First-principles data

At the hybrid DFT (HSE06) level, the (001) face of wolframite-type GaNbO$_{4}$ (7.4 Å thin film) shows a calculated bandgap of 4.3 eV.
According to HSE12s, the (11-20) surface of InAl3N2As2 (space group P3m1) (5.5 Å film) has a calculated bandgap of 1.3 eV.
At the hybrid DFT (HSE06) level, the (11-20) face of MgScS$_{2}$ (space group R-3m, #166) (7.2 Å thin film) shows a calculated bandgap of 0.0 eV.
According to r2SCAN+rVV10, a two-dimensional (2D) nanosheet of MnPt$_{3}$O$_{8}$ (space group R-3m, #166) (1-layer) (remark: not the ground state) has a calculated bandgap of 1.7 eV.
According to optB86b-vdW, the (110) surface of MnNiSn (space group F-43m) (10.2 Å film) has a calculated bandgap of 0.0 eV.
At the TASK level, V$_{2}$O$_{3}$ (space group C2/m, #12) shows a calculated bandgap of 0.0 eV. Experimentally, V2O3 (monoclinic, antiferromagnetic insulator, C2/c) has a band gap of 0.75 eV (single crystal, optical conductivity).
At the hybrid DFT (HSE06) level, the (010) surface of NaAuSe2 (space group P21/c) (16.7 Å film) shows a calculated bandgap of 0.9 eV.
At the HISS level, ZnInSn (space group F-43m, #216) shows a calculated bandgap of 0.0 eV.
At the hybrid DFT (HSE06) level, the (010) face of TiSnS$_{4}$ (space group P2$_{1}$/c, #14) (9.2 Å thin film) shows a calculated bandgap of 1.0 eV.
At the hybrid DFT (HSE06) level, Hf$_{4}$IrAuSi$_{4}$ (space group P4/m, #83) shows a calculated bandgap of 0.0 eV.
According to hybrid DFT (HSE06), the (010) face of R-Nb$_{2}$O$_{5}$ (3.8 Å thin film) has a calculated bandgap of 4.3 eV. As measured, bulk Nb2O5 (phase not stated) has a band gap of 3.48 eV.
At the PBEsol+DMFT level, a thin (110)-oriented layer of MnFeAl$_{2}$ (approx. thickness 8 Å, In instead of the outermost Al) shows a calculated bandgap of 0.0 eV.
According to hybrid DFT (HSE06), the (110) surface of V3AsN (space group Cmcm) (8.8 Å film) has a calculated bandgap of 0.0 eV. Experiment gives bulk V3AsN (filled Re3B type, Cmcm) a band gap of 0 eV (a metal, no gap).
According to hybrid DFT (HSE06), Pd$_{2}$AuBi$_{4}$ (space group R-3m, #166) has a calculated bandgap of 0.0 eV.
According to HSEsol, the (010) surface of MnCoAlB2 (space group Amm2) (10.1 Å film) has a calculated bandgap of 0.0 eV.
According to hybrid DFT (HSE06), Sr$_{2}$Ru$_{3}$O$_{8}$ (space group C2/m, #12) (remark: doubtful) has a calculated bandgap of 0.9 eV.